Simulation summary

crystal; space group; case; theory; volume per atom [Å³ per atom]; lab value
rocksalt magnesium oxide; -; ε_biax = +3% in the (111) plane; PBEsol; 9.8; unstrained MgO (Fm-3m): volume = 9.35 Å³/atom (300 K, diffraction)
SrSnZr2O6; P4/mmm; -; SevenNet-l3i5 (machine-learned potential); 14.8; -
WSeTe; P-6m2; +1.5% biaxial strain in the (0001) plane; MACE-MPA-0+D3(BJ) (machine-learned potential); 22.8; -
LuYZrTa intermetallic; Pmm2; -; r2SCAN; 24.7; -
2H-WSe2; P63/mmc; +2.4% biaxial strain in the (0001) plane; optB88-vdW; 22.2; unstrained WSe2 (P63/mmc): volume = 20.26 Å³/atom (diffraction)
Ti4AlN3 (titanium aluminum nitride); P63/mmc; -; PBEsol; 11.1; volume = 11.33 Å³/atom (diffraction)
SnGe2Se3; Cm; ε_biax = -0.8% in the (001) plane; SevenNet-0 (machine-learned potential); 26.1; -
α-lithium aluminate; -; ε_biax = +1.2% in the (0001) plane; PBEsol+D3; 8.1; unstrained LiAlO2 (P41212): volume = 10.52 Å³/atom (diffraction)